trigonal In6SbAs2P3 [P31m, trigonal] (+2% biaxial strain in the (0001) plane) was studied in r²SCAN (remark: without LO-TO splitting), where its highest Γ-point phonon frequency equals 299 cm^-1.
Within MACE-MPA-0 (machine-learned potential), cubic Ta3SiGe4 [P-43m, cubic] is found to have a minimum optical phonon frequency ω_min at the Γ point (imaginary modes negative) of -66.54 cm^-1.
Within MACE-MPA-0+D3(BJ) (machine-learned potential), hexagonal zinc monoselenide is found to have a polycrystalline shear modulus in the Voigt-Reuss-Hill approximation of 26.15 GPa, a VRH Young's modulus of 69.37 GPa, an elastic constant C11 of 101.3 GPa, an elastic constant C12 of 54.55 GPa, an elastic constant C13 of 40.05 GPa and an elastic constant C33 of 128.3 GPa. When ZnSe (F-43m) is measured, the shear modulus is 29 GPa (polycrystal, 298 K) and the Young's modulus is 70 GPa (polycrystal, CVD).
Within HSE03, a 2D form of plumbous oxide is found to have a calculated Eg of 3.31 eV.
Within GGA-PBEsol, hexagonal Ca2Cd2AlAs [P-6, hexagonal] (-0.5% biaxial strain in the (0001) plane) is found to have a lattice parameter along the a axis of 7.399 angstrom, a cell length c of 8.715 angstrom, a mass per unit volume of 4.907 g cm⁻³, an average nearest-neighbour interatomic distance of 2.867 angstrom, a minimum distance from Al to its nearest neighbors of 2.721 angstrom and a maximum first-shell Al–neighbour separation r_max of 3.136 angstrom.
Within GGA-PBEsol, cubic cadmium difluoride (-4.5% uniaxial strain along [110], other dimensions held) (remark: without LO-TO splitting) is found to have a highest Γ-point phonon frequency of 338 cm^-1. In the lab, unstrained CdF2 (Fm-3m) shows a highest zone-centre phonon of 315 cm⁻¹ (300 K, Raman scattering).
tetragonal ordered Ge0.9Si0.1 [I-4m2, tetragonal] (+1.12% shear strain between [001] and [110]) was studied in GGA-PBE, where its elastic strain energy equals 0.499 meV atom⁻¹ and its τ_shear equals 0.615 GPa.
Within MACE-MPA-0 (machine-learned potential), PtNi3GeSi3 [Pm] (+2.4% uniaxial strain along [010], other dimensions held) is found to have an elastic strain energy of 3.953 meV atom⁻¹ and a uniaxial stress (+ tensile, − compressive) of 3.872 GPa.
tetragonal ZrSiSe4 [P-4m2, tetragonal] (at 0.5 GPa) was studied in GGA-PBE, where its V/N equals 23.4 Å3/atom.
B2 MnPd [Pm-3m] was studied in RPBE (remark: not the ground state; doubtful), where its average vF equals 5.221 10⁵ m/s.
Within MACE-MPA-0+D3(BJ) (machine-learned potential), BaMgTi2O6 [Pmm2] is found to have an enthalpy of formation of -3.11 eV/atom.
Within PET-OMat-S (machine-learned potential), orthorhombic FeCoPd [Imm2, orthorhombic] (remark: without LO-TO splitting) is found to have a highest Γ-point phonon frequency of 261 cm^-1.
Within GGA-PBEsol, orthorhombic InS [Pnnm] is found to have a polycrystalline shear modulus in the Voigt-Reuss-Hill approximation of 20.92 GPa, a VRH Young's modulus of 51.93 GPa, a ν (Hill average) of 0.241, a polycrystalline longitudinal elastic wave velocity vl of 3.406 km s⁻¹, an isotropic aggregate VS of 1.989 km s⁻¹ and a Debye temperature from elastic constants of 230.7 K.
rhombohedral strontium nitride iodide [R-3m, rhombohedral] was studied in r²SCAN, where its calculated lowest direct bandgap equals 2.256 eV.
Within GGA-PBE, trigonal ordered CdS0.5Se0.5 [P3m1, trigonal] (+1.5% uniaxial strain along [0001], other dimensions held) is found to have an elastic strain energy of 1.207 meV atom⁻¹ and a uniaxial stress (+ tensile, − compressive) of 1.192 GPa.
tetragonal ordered In0.5Al0.5P [P-4m2, tetragonal] (+1% uniaxial strain along [110], other dimensions held) was studied in PET-OMAD-S+D3(BJ) (machine-learned potential) (remark: without LO-TO splitting), where its highest Γ-point phonon frequency equals 420 cm^-1.
Within SevenNet-0 (machine-learned potential), cubic HfPd5 [F-43m, cubic] (remark: without LO-TO splitting) is found to have a highest Γ-point phonon frequency of 341 cm^-1.
cubic perovskite BiAlO3 [Pm-3m, cubic] (at 8 GPa) was studied in HSE06@PBE, where its calculated Eg equals 3.06 eV.
A sheet of Bi2Te3 was studied in r²SCAN, where its electron affinity χ equals 4.40 eV.
monoclinic Pb3Zr2TiO9 [Pm, monoclinic] was studied in r²SCAN, where its direction-averaged hole mass mh (harmonic mean) equals 0.596 m0.
trigonal TaSi2C3 [P3m1, trigonal] was studied in PET-MAD-S 1.6 (machine-learned potential), where its polycrystalline shear modulus in the Voigt-Reuss-Hill approximation equals 123.9 GPa, its VRH Young's modulus equals 310.4 GPa, its elastic constant C11 equals 400.4 GPa, its elastic constant C12 equals 93.87 GPa, its elastic constant C13 equals 110.8 GPa and its elastic constant C33 equals 455.4 GPa.
CdMnSe2 [Cm] (+0.75% uniaxial strain along [001]) was studied in GGA-PBEsol, where its calculated Eg equals 0.83 eV.
Within PBE+D3(BJ), triclinic YTaBr7Cl [P1, triclinic] (+1.2% biaxial strain in the (100) plane) (remark: doubtful) is found to have an average electron effective mass of 1.86 m0.
Within GGA-PBEsol, ScAlN2 [I41/amd] is found to have a V/N of 9.9 Å3/atom.